Simulation summary

Crystal; Symmetry; Functional; Result; measured
tetragonal Ca3PBr2Cl; P4/mmm; HSE06; "density 2.910 g/cm³; mean distance to the nearest neighbour 2.893 Å; lattice constant a 5.787 Å; lattice constant c 5.905 Å; mean distance from Br to its 4 nearest neighbours 2.923 Å; mean distance from Cl to its 4 nearest neighbours 2.893 Å"; -
orthorhombic BaMg6Ag2Au2; Amm2; r2SCAN; "density 6.096 g/cm³; mean distance to the nearest neighbour 2.847 Å; lattice constant a 4.453 Å; lattice constant b 7.948 Å; lattice constant c 13.74 Å; mean distance from Ag to its 8 nearest neighbours 2.905 Å"; -
trigonal SnPt3Te8; P-3m1; PBEsol; "density 9.347 g/cm³; mean distance to the nearest neighbour 2.727 Å; lattice constant a 8.188 Å; lattice constant c 5.278 Å; mean distance from Pt to its 6 nearest neighbours 2.710 Å; mean distance from Sn to its 6 nearest neighbours 2.932 Å"; -
orthorhombic KNaCu2S2; Imm2; HSE06; "density 3.456 g/cm³; mean distance to the nearest neighbour 2.551 Å; lattice constant a 3.954 Å; lattice constant b 17.82 Å; lattice constant c 6.910 Å; mean distance from K to its 12 nearest neighbours 3.212 Å"; -
orthorhombic ZrPdGe; Pnma; r2SCAN; "density 8.728 g/cm³; mean distance to the nearest neighbour 2.622 Å; lattice constant a 6.708 Å; lattice constant b 3.963 Å; lattice constant c 7.736 Å; mean distance from Pd to its 12 nearest neighbours 2.883 Å"; a = 6.677, b = 3.954, c = 7.702 Å (quoted from experiment, on the paper's own axes)
monoclinic Mo2W2ReS9Te; Cm; r2SCAN+D3(BJ); "density 6.815 g/cm³; mean distance to the nearest neighbour 2.412 Å; lattice constant a 18.06 Å; lattice constant b 3.234 Å; lattice constant c 9.727 Å; β of the conventional cell 94.52 °"; -
monoclinic Zr4SeS; C2/m; r2SCAN; "density 6.213 g/cm³; mean distance to the nearest neighbour 2.695 Å; lattice constant a 24.96 Å; lattice constant b 3.479 Å; lattice constant c 6.036 Å; β of the conventional cell 103.9 °"; -
monoclinic Ir4Al3Sn3; P2/m; r2SCAN; "density 11.44 g/cm³; mean distance to the nearest neighbour 2.615 Å; lattice constant a 5.381 Å; lattice constant b 4.326 Å; lattice constant c 7.523 Å; β of the conventional cell 90.95 °"; -
rhombohedral V3Cr3Pd2; R32; PBEsol; "density 8.408 g/cm³; mean distance to the nearest neighbour 2.410 Å; lattice constant a 6.645 Å; lattice constant c 8.083 Å; mean distance from V to its 14 nearest neighbours 2.728 Å; mean distance from Cr to its 14 nearest neighbours 2.720 Å"; -
Pb2Cd2Sn4Te7S; Cm; PBEsol; "density 7.032 g/cm³; mean distance to the nearest neighbour 2.931 Å; lattice constant a 15.15 Å; lattice constant b 8.828 Å; lattice constant c 8.884 Å; β of the conventional cell 125.9 °"; -
Sc4IrRh3Pt4Zn4; P-43m; r2SCAN; "density 11.70 g/cm³; mean distance to the nearest neighbour 2.704 Å; lattice constant a 6.253 Å; mean distance from Rh to its 8 nearest neighbours 2.707 Å; mean distance from Ir to its 8 nearest neighbours 2.710 Å"; -
orthorhombic Cs2K2TeSe; Imma; r2SCAN; "density 3.455 g/cm³; mean distance to the nearest neighbour 3.455 Å; lattice constant a 7.689 Å; lattice constant b 7.779 Å; lattice constant c 17.69 Å; mean distance from Se to its 9 nearest neighbours 3.678 Å"; -
tetragonal Ta4Pt2CoNiCu4Al4; I-42m; r2SCAN; "density 11.69 g/cm³; mean distance to the nearest neighbour 2.592 Å; mean distance from Ni to its 8 nearest neighbours 2.612 Å; mean distance from Co to its 8 nearest neighbours 2.582 Å"; -
ZrS3; P21/m; r2SCAN+D3(BJ); "density 3.744 g/cm³; mean distance to the nearest neighbour 2.332 Å; lattice constant a 5.134 Å; lattice constant b 3.633 Å; lattice constant c 8.984 Å; β of the conventional cell 97.27 °"; density 3.82 g/cm³, a = 5.124, b = 3.624, c = 8.98 Å (diffraction, on the paper's own axes)
monoclinic MgCdZn2SeS3; Cm; PBEsol; "density 4.143 g/cm³; mean distance to the nearest neighbour 2.391 Å; lattice constant a 26.27 Å; lattice constant b 3.959 Å; lattice constant c 6.851 Å; β of the conventional cell 95.00 °"; -
Na2ScSbSe2S2; P2/m; PBEsol; "density 4.003 g/cm³; mean distance to the nearest neighbour 2.723 Å; lattice constant a 6.854 Å; lattice constant b 3.911 Å; lattice constant c 7.113 Å; β of the conventional cell 108.9 °"; -
Cd2AgInS4; Cm; r2SCAN; "density 4.769 g/cm³; mean distance to the nearest neighbour 2.489 Å; lattice constant a 15.14 Å; lattice constant b 4.132 Å; lattice constant c 7.196 Å; β of the conventional cell 117.1 °"; -
triclinic RbTeS2; P1; PBEsol; "density 3.587 g/cm³; mean distance to the nearest neighbour 2.494 Å; lattice constant a 6.089 Å; lattice constant b 6.214 Å; lattice constant c 7.327 Å; mean distance from Te to its nearest neighbour 2.555 Å"; -
Y4NiPd3As4; Pm; PBEsol; "density 7.859 g/cm³; mean distance to the nearest neighbour 2.655 Å; lattice constant a 6.916 Å; lattice constant b 4.081 Å; lattice constant c 7.735 Å; β of the conventional cell 90.88 °"; -
monoclinic Zn5Te3Se2; C2; PBEsol; "density 5.637 g/cm³; mean distance to the nearest neighbour 2.501 Å; lattice constant a 13.16 Å; lattice constant b 5.892 Å; lattice constant c 9.314 Å; β of the conventional cell 135.0 °"; -
LuLi2Ag3; P-3m1; r2SCAN; "density 7.765 g/cm³; mean distance to the nearest neighbour 2.726 Å; lattice constant a 4.540 Å; lattice constant c 6.139 Å; mean distance from Ag to its 12 nearest neighbours 3.001 Å; mean distance from Li to its 12 nearest neighbours 2.980 Å"; -
monoclinic Rb3Lu2ScPo6; C2/m; HSE06; "density 6.869 g/cm³; mean distance to the nearest neighbour 3.233 Å; lattice constant a 7.822 Å; lattice constant b 13.55 Å; lattice constant c 9.075 Å; β of the conventional cell 106.7 °"; -
monoclinic Sn4Hg2Se2STe3; Pm; HSE06; "density 6.549 g/cm³; mean distance to the nearest neighbour 2.771 Å; lattice constant a 7.635 Å; lattice constant b 4.413 Å; lattice constant c 11.19 Å; β of the conventional cell 102.9 °"; -
tetragonal Pb2Sn2Te3S; P4/mmm; r2SCAN; "density 6.944 g/cm³; mean distance to the nearest neighbour 3.162 Å; lattice constant a 6.351 Å; lattice constant c 6.324 Å; mean distance from S to its 6 nearest neighbours 3.171 Å; mean distance from Te to its 6 nearest neighbours 3.171 Å"; -